crystal	symmetry	system	experiment	method	remark	result
cubic MoLaCdTlO6	#216	-	-	GGA-PBE	-	mass density 7.530 g/cm^3; average nearest-neighbor distance 2.152 Å; unit-cell parameter a 8.298 Å; mean distance between the cadmium site and the 6 closest atoms 2.232 Å
trigonal HgCd2F6	#164	+1.5% equibiaxial strain in (0001)	-	LDA	-	effective mass of electrons 0.35 mₑ
MoWSe3Te	-	two-dimensional (2D) nanosheet, uniaxial strain of -1.5% parallel to the shortest primitive vector	-	rev-vdW-DF2	doubtful	electron affinity (EA) 4.1 eV
AgCuV2O4	Cm	-	-	r²SCAN	-	computed k-mesh bandgap (can be wider than the actual bandgap, values under 0.1 eV given as 0) 0.00 eV
cubic mercury oxide	#216	-	HgO (montroydite, Pnma): band gap = 1.9 eV	PBE0	doubtful: the k-mesh, or the interpolation on it, may be too coarse	computed band gap 0.6 eV
orthorhombic Nb2WHfO8	#35	-	-	PBEsol+U	-	density of states within about 0.4 eV of the Fermi energy 0.425 states/eV per atom
rhombohedral AlIn3O6	#146	-1.6% equibiaxial strain in (0001)	-	GGA-PBE	-	effective mass of electrons 0.20 mₑ
tetragonal Ni2CoSi6	#139	+1% equibiaxial strain in (110)	-	SevenNet-l3i5 (machine-learned potential)	-	atomic volume 13 Å³/atom
Cs4ZnPAs	R3m	-	-	r²SCAN	-	atomic volume 45 Å³/atom
tetragonal MnRbCsCl4	#107	AFM, alternating (110) planes	-	r²SCAN	doubtful: it includes the strain energy of another functional's geometry	energy relative to the FM-initialized state -48.55 meV per Mn atom
vanadium(III) oxide bromide	-	two-dimensional (2D) nanosheet, +4% uniaxial strain along the shortest lattice vector, other dimensions fixed	-	GGA-PBEsol	-	computed band gap 0.0 eV
cubic K3Ba	#225	-	-	LDA	-	density of states within about 0.2 eV of the Fermi energy 1.195 states/eV per atom
FeNi3GaAl3	P4mm	-	-	GGA-PBE	-	formation enthalpy -0.5 eV/atom
trigonal TlKCl2	#164	-	-	PBE0	-	computed smallest direct gap 5.421 eV
orthorhombic TiZrBa2O6	#25	+1% equibiaxial strain in (010)	-	vdW-DF-cx	doubtful	harmonic mean of the directional hole effective masses 1.299 mₑ
tetragonal CrHf4N5	#87	-	-	RPBE	-	total magnetic moment per atom 0.2 μB per atom
Li2HfO3	C2/m	+3% biaxial strain in the (001) plane	-	LDA	without LO-TO splitting	top zone-centre optical mode 640 cm⁻¹
ZnO	F-43m	-1.5% biaxial strain in the (111) plane	unstrained ZnO (P63mc): volume = 11.90 Å³/atom (298 K, diffraction)	PET-OMat-S (machine-learned potential)	-	atomic volume 12 Å³/atom
rhombohedral Ge3Si	#160	-2.4% equibiaxial strain in (11-20)	-	GGA-PBEsol	without LO-TO splitting	top zone-centre optical mode 413 cm⁻¹
cubic CSi5N8	#216	-	-	GFN1-xTB (tight binding)	-	effective mass of electrons 0.57 mₑ
rhombohedral Hf3Na2Cl8	#160	+4.5% biaxial strain in (11-20), no Poisson relaxation	-	r²SCAN	-	effective mass of electrons 1.08 mₑ
hexagonal GaInSeTe	#187	+1% biaxial strain in (0001), no Poisson relaxation	-	PBE+D3(BJ)	-	average nearest-neighbor distance 2.655 Å; min. Se–1NN distance 2.574 Å; longest Se bond length in the first coordination shell 2.574 Å
MgAl2CGe	P3m1	-	-	GGA-PBE	-	atomic volume 16 Å³/atom
rhombohedral In8P7As	#146	-	-	MACE-MPA-0 (machine-learned potential)	-	atomic volume 25 Å³/atom
Cd3ZnTe4	Cm	-1.5% biaxial strain in the (001) plane	-	r²SCAN	-	longest Cd bond length in the first coordination shell 2.849 Å; relative change in the (001) interplanar spacing 1.587 %
tetragonal VCaPbO4	#107	-	-	LDA	-	mass density 7.095 g/cm^3; average nearest-neighbor distance 2.033 Å; unit-cell parameter a 3.706 Å; lattice parameter c 12.34 Å; mean distance between the lead site and the 9 closest atoms 2.634 Å
trigonal In6As3SbP2	#157	-	-	HSE03	-	computed band gap 0.6 eV
trigonal Ga4Se3S	#156	-	-	HSE	-	computed band gap 1.8 eV
spinel ZnIn2O4	Fd-3m	-	-	SevenNet-0 (machine-learned potential)	-	modulus of rigidity (Hill average) 47.90 GPa; Young's modulus E in the Hill approximation 128.5 GPa; elastic stiffness c11 184.3 GPa; elastic stiffness c12 110.7 GPa; elastic stiffness c44 57.10 GPa; ν (Hill average) 0.342
tetragonal PdNi2Co	#119	-	-	EAM (force field)	-	lowest optical-branch frequency at the BZ center (negative for an imaginary mode) 161.0 cm⁻¹
monoclinic NbTi2N3	#12	C2/m configuration, 44% heteroatomic pairs	-	r²SCAN	-	atomic volume 10 Å³/atom
SnVSe4	-	two-dimensional (2D) nanosheet, uniaxially strained in-plane by -2%, normal to a shortest lattice vector	-	WC	-	computed band gap 0.0 eV